Calculated properties

Ba-I / DFT (PBE) / DOS within ~0.2 eV of E_F: 1.281 states/eV per atom / Hill shear modulus: 5.77 GPa / isotropic Young's modulus in the Voigt–Reuss–Hill (VRH) scheme: 14.22 GPa / stiffness matrix element C11: 11.97 GPa / stiffness matrix element C12: 7.29 GPa / stiffness matrix element C44: 10.39 GPa [observed: shear modulus = 4.86 GPa (bcc, 298 K, annealed), Young's modulus = 13 GPa (bcc), C11 = 12.6 GPa (single crystal), C12 = 8 GPa (single crystal), C44 = 9.5 GPa (300 K, inelastic neutron scattering)]
copper gallium sulfide (CuGaS2) (R-3m, no. 166), -3% biaxial strain in the (0001) plane / DFT (PBEsol) / DOS within ~0.2 eV of E_F: 0.376 states/eV per atom / Fermi velocity averaged over the Fermi surface: 4.357 10⁵ m/s / energy relative to the unstrained structure: 17.28 meV/atom / mean in-plane stress (negative in compression): -6.128 GPa
MoNi3 intermetallic (Pmmn, no. 59) / DFT (LDA) / DOS within ~0.2 eV of E_F: 0.781 states/eV per atom
HfNbN2 (C2/m), +1.2% uniaxial strain along [100] / DFT (r2SCAN) / DOS within ~0.2 eV of E_F: 0.329 states/eV per atom
orthorhombic Cu2GeSe3, +1% biaxial strain in the (001) plane / DFT (LDA) / DOS within ~0.2 eV of E_F: 0.173 states/eV per atom / energy relative to the unstrained structure: 0.896 meV/atom / mean in-plane stress (negative in compression): 0.662 GPa
VHfS2Se2, sheet, +0.5% biaxial strain in its plane / DFT (LDA) / DOS within ~0.2 eV of E_F: 0.583 states/eV per atom / spin polarization P close to the Fermi level: 79.47 % / largest local magnetic moment (spin contribution): 1.009 μ_B
Ag (Fm-3m) / DFT (PBEsol) / DOS within ~0.2 eV of E_F: 0.263 states/eV per atom / Fermi velocity averaged over the Fermi surface: 14.21 10⁵ m/s / melting temperature T_m: 1179 K [observed: melting point = 961 °C (>99% pure)]
Ru (Fm-3m, no. 225) / AM05 / DOS within ~0.2 eV of E_F: 1.036 states/eV per atom / Fermi velocity averaged over the Fermi surface: 6.990 10⁵ m/s
MgZn intermetallic (P-6m2, no. 187), +1.5% biaxial strain in the (0001) plane, other dimensions held / DFT (PBEsol) / DOS within ~0.2 eV of E_F: 0.303 states/eV per atom / Fermi velocity averaged over the Fermi surface: 10.82 10⁵ m/s / energy relative to the unstrained structure: 2.816 meV/atom / mean in-plane stress (negative in compression): 1.609 GPa
Bi (P4/nmm, no. 129), at 1.5 GPa / SCAN (remark: doubtful) / DOS within ~0.2 eV of E_F: 0.535 states/eV per atom / Fermi velocity averaged over the Fermi surface: 14.28 10⁵ m/s
MgCu2-type CaAl2 / DFT (PBEsol) / DOS within ~0.2 eV of E_F: 0.469 states/eV per atom / Hill shear modulus: 45.00 GPa / isotropic Young's modulus in the Voigt–Reuss–Hill (VRH) scheme: 107.7 GPa / stiffness matrix element C11: 118.0 GPa / stiffness matrix element C12: 29.85 GPa / stiffness matrix element C44: 45.62 GPa [observed: Young's modulus = 85.5 GPa (nanoindentation), C11 = 97 GPa]
PdIn2 intermetallic (R3m, no. 160) / PW91 / DOS within ~0.2 eV of E_F: 0.424 states/eV per atom / Fermi velocity averaged over the Fermi surface: 7.519 10⁵ m/s